Formula, Space group, Case, expt., Functional, Result
TiZr, Pmmn, -, -, PET-MAD-S 1.6 (machine-learned potential), formation enthalpy 0.1 eV/atom
HfSiC₂, R3m, +0.5% uniaxial strain along [1-100], -, GGA-PBE, unit cell dimension a 3.321 angstrom; lattice constant c 16.77 angstrom; density 7.191 g/cc; average nearest-neighbor distance ⟨dNN⟩ 1.976 angstrom; shortest Hf–neighbor distance in the first coordination shell 2.109 angstrom; distance from hafnium to the furthest atom in its first coordination sphere 2.224 angstrom
InGa₂AlO₆, R3, -, -, revPBE+D3(BJ), average electron effective mass 0.25 m_e
LaNi₂P₂, I4/mmm, -, volume 15.47 Å³/atom (diffraction), SevenNet-0 (machine-learned potential), volume 15 Å^3/atom